How well do first-principles methods describe CePtAl (Pnma)?

Volume: calculated: r2SCAN 20.94 Å³/atom | expt.: 20.89 Å³/atom (diffraction)